Simulation summary

DFT (r2SCAN) predicts that the W-Mo compound WMo (#12) has an electron-phonon mass enhancement parameter λ of 0.324 and an electron MFP at 300 K of 15.48 nm.
WC predicts that tetragonal SrRuO3 (#140) (+1% isotropic strain within the (110) plane) has a magnetization M of 0.32 μB/atom. Experimentally, unstrained SrRuO3 (orthorhombic) has a saturation moment per atom of 0.28 μB (low temperature).
DFT (r2SCAN) predicts that RhPdNi2Ge2 (P4mm) has a lattice parameter along the a axis of 3.559 angstrom, a unit-cell parameter c of 6.237 angstrom, a crystal density of 9.922 g cm⁻³ and a mean nearest-neighbour (NN) spacing of 2.391 angstrom.
DFT (r2SCAN) gives CdHgZnTe3 (P3m1) an atomic volume of 33.0 Å^3/atom.
GW (G0W0 from r2SCAN) predicts that orthorhombic-I ZrO2 (Pbca) has a calculated minimum vertical band gap of 5.460 eV. Experimentally, ZrO2 (monoclinic, P21/c) has a smallest direct gap of 5.3 eV (electron energy loss spectroscopy).
DFT-PBEsol predicts that Mg2SeTe (#123) has a second-order elastic constant C33 of 113.2 GPa, a second-order elastic constant C44 of 34.38 GPa, a Voigt-Reuss-Hill Poisson ratio ν_VRH of 0.230, a longitudinal sound velocity vl (polycrystalline) of 4.814 km/s, a vt (polycrystal) of 2.851 km/s and a Debye temperature derived from elastic moduli of 330.0 K.
hybrid DFT (HSE06) predicts that the Cd-Sn compound Cd7Sn (#225) has a heat of formation of 0.03 eV atom⁻¹.
MACE-MPA-0 (machine-learned potential) predicts that hafnium silicide (Hf3Si2) (#127) (-3% isotropic strain within the (110) plane) has an energy difference ΔE with respect to the unstrained lattice of 30.59 meV/atom and a mean in-plane stress (negative in compression) of -9.763 GPa.
DFT (r2SCAN) predicts that lithium bismuth titanium oxide (LiBiTi2O6) (#99) (remark: without LO-TO splitting) has a highest optical phonon frequency at Γ of 808 cm-1.
DFT (r2SCAN) gives Ge3Pb2C3 (Fmm2) a heat of formation of 0.92 eV atom⁻¹.
r2SCAN+SOC predicts that titanium gold arsenide (Ti6AuAs2) (#189) has a calculated bandgap energy of 0.00 eV.
hybrid DFT (HSE06) gives HfTi2GeO8 (Imm2) (on the lattice of HfSn2GeO8) a calculated bandgap energy of 2.91 eV.
MACE-MPA-0 (machine-learned potential) gives the Ni-Sn compound Ni2Sn (#129) a second-order elastic constant C44 of 15.06 GPa, a Voigt-Reuss-Hill Poisson ratio ν_VRH of 0.396, a longitudinal sound velocity vl (polycrystalline) of 4.361 km/s, a vt (polycrystal) of 1.812 km/s and a Debye temperature derived from elastic moduli of 249.2 K.
DFT-PBEsol gives CsYW2O8 (P-3m1) a bulk modulus B0 of 23 GPa.
DFT (r2SCAN) predicts that Fr2Na3I3Cl2 (#8) has a mean clamped-ion dielectric constant of 2.774 and a mean long-wavelength refractive index of 1.665.
hybrid DFT (HSE06) predicts that the Ba-Sr-Mg compound BaSrMg (#74) (remark: doubtful: it includes the strain energy of another functional's geometry) has a heat of formation of 0.03 eV atom⁻¹.
GLLB-SC gives Sc2SbAsO6 (#160) (+0.8% isotropic strain within the (10-10) plane) a calculated bandgap energy of 6.41 eV.
DFT-PBEsol gives Zn3PI3 (#6) (uniaxial [100] strain of -3.6%) an energy difference ΔE with respect to the unstrained lattice of 7.490 meV/atom and a uniaxial stress (+ tensile, − compressive) of -2.333 GPa.
PET-OMAD-S (machine-learned potential) gives zirconium indium aluminum carbide (Zr2InAlC) (#123) an atomic volume of 16.9 Å^3/atom.
r2SCAN+D3(BJ) predicts that Zr2IClBr4 (#6) has an avg. distance from I to its 2 NNs of 2.868 angstrom and an avg. distance from Cl to its 2 NNs of 2.574 angstrom.
revTPSS predicts that InAlPSb (#17) has an atomic volume of 27.3 Å^3/atom.
r2SCAN+rVV10 gives magnesium cadmium zinc oxide (MgCd2ZnO4) (#74) an average electron effective mass of 0.20 m_e.
PET-OMAD-S (machine-learned potential) predicts that Zr6C5 (C2/m) has a heat of formation of -0.92 eV atom⁻¹.
DFT (LDA) gives In3GaAs3Bi (#160) (remark: doubtful: it includes the strain energy of another functional's geometry) a heat of formation of -0.13 eV atom⁻¹.
hybrid DFT (HSE06) gives the Sr-Ni-Cd compound SrNi2Cd (#166) a lowest zone-center optical phonon frequency (negative if imaginary) of 68.54 cm-1.
MS-B86bl predicts that strontium chromium antimonide (SrCr2Sb2) (#164) has a magnetization M of 1.60 μB/atom.
SevenNet-l3i5 (machine-learned potential) predicts that Zn2SnGeBi4 (#82) has an atomic volume of 34.6 Å^3/atom.
MACE-MPA-0 (machine-learned potential) gives Ba3As2P4N8O6 (#2) (uniaxial [001] strain of -2.4%) an atomic volume of 13.8 Å^3/atom.
DFT (r2SCAN) gives RuO2 (P42/mnm) (+3% biaxial strain in the (110) plane) a lattice parameter along the a axis of 4.517 angstrom, a unit-cell parameter c of 3.201 angstrom, a crystal density of 6.774 g cm⁻³, a mean nearest-neighbour (NN) spacing of 1.959 angstrom, a shortest O–neighbor distance in the first coordination shell of 1.922 angstrom and a longest O–X distance (X = first-shell neighbor) of 2.041 angstrom. In experiments on unstrained RuO2 (C4 (rutile) type, P42/mnm), a = 4.52, c = 3.12 Å. In experiments on unstrained RuO2 (rutile, P42/mnm), the density is 7.2 g/cm³ (directly measured density).
DFT (r2SCAN) predicts that La4LuSc3O12 (P-1) has a maximum zone-centre phonon frequency ω_max of the modelled cell of 664.0 cm-1 and a mixing enthalpy with respect to Pnma LaLuO3 and Pnma LaScO3 of 6.168 meV/atom.
rVV10 gives InAlTe3 (Cmc21) (remark: doubtful: the gap is so narrow that the bands may be inverted) a reciprocal of the direction-averaged inverse hole effective mass of 0.443 m_e.
PET-MAD-S 1.6 (machine-learned potential) gives RbK2LaCl6 (R3) an atomic volume of 36.1 Å^3/atom.